{"formula": "KGaSnSe4", "sg": "I222", "xc": "HSEsol", "lattice constant a [Å]": 6.404, "unit cell dimension b [Å]": 8.216, "c-axis length [Å]": 8.199}
{"formula": "franklinite (ZnFe2O4)", "xc": "PBE+D3", "remark": "the highest of several", "LO phonon frequency at Γ [cm⁻¹]": 498}
{"formula": "F12 H24 N6 O12 S3 Sb4", "sg": "P3, no. 143", "measured": "a = 17.104, c = 7.543 Å (trigonal, single crystal, 298 K, X-ray diffraction)", "xc": "GGA-PBE", "remark": "it relaxed far from the starting structure", "lattice constant a [Å]": 17.645, "c-axis length [Å]": 7.676}
{"formula": "Cl2 Cu1 O2 Sr2", "sg": "I4/mmm, no. 139", "measured": "static permittivity = 8.3 (quoted experimental value)", "xc": "HSEsol", "εs": 9.6}
{"formula": "Ga1 Zr2", "sg": "I4/mcm, no. 140", "xc": "vdW-DF2", "net magnetization [μB/atom]": 0.00}
{"formula": "Rh2FeSn", "sg": "I4/mmm", "xc": "MACE-MPA-0 (a learned potential that was trained on PBE), at its own relaxed structure and not DFT's", "cell volume per atom [Å³/atom]": 15.3}
{"formula": "Na7Co2O6", "sg": "C2/c", "xc": "rVV10", "formation energy [eV/atom]": -1.42}
{"formula": "Nb2 Ni1 O6", "sg": "Pbcn, no. 60", "measured": "band gap = 2.2 eV (columbite-type orthorhombic)", "xc": "r2SCAN+D3", "computed bandgap [eV]": 2.39}